* MgO8Cl2 (P21/c), I substituting for Cl, 1 in 8: PBEsol (remark: doubtful) computed largest Eg near the Fermi energy 2.898 eV
* NbCoP (P-62m), (10-10) surface, 5.2 Å film: HSE06 (remark: doubtful: it includes the strain energy of another functional's geometry) specific surface energy 2.87 J/m^2
* MnFe2Ni (R-3m, No. 166): PET-OMat-S (machine-learned potential) formation energy 0.04 eV atom⁻¹
* RaMnTeO6 (P312), neutral Te interstitial, 27-atom cell: r2SCAN largest host-atom relaxation distance 0.332 Å
* niobium disilicide (NbSi2) (P3_112, No. 151), neutral N at an interstitial site (N(i)), supercell of 27 atoms, under silicon-rich conditions: PBEsol defect formation enthalpy ΔHf 1.46 eV
* potassium tantalate (KTaO3) (R-3, No. 148), neutral missing K atom (V(K)), calculated in a cell of 40 atoms: LDA (remark: doubtful: the moment doesn't fit the electron count, so bands are partly filled on this k-mesh) total spin magnetic moment of the cell 0.897 μ_B, maximum local spin moment 0.049 μ_B
* magnesium tin nitride (MgSnN2) (Pna2_1, No. 33): HSE06 computed Eg (direct) 2.316 eV [measured: MgSnN2 (alloy, Fm-3m): band gap 2.3 eV]
* ZrRhPdAl (I-4m2, No. 119): PET-OMat-S (machine-learned potential) lowest optical-branch frequency at the BZ center (negative for an imaginary mode) 98.75 cm⁻¹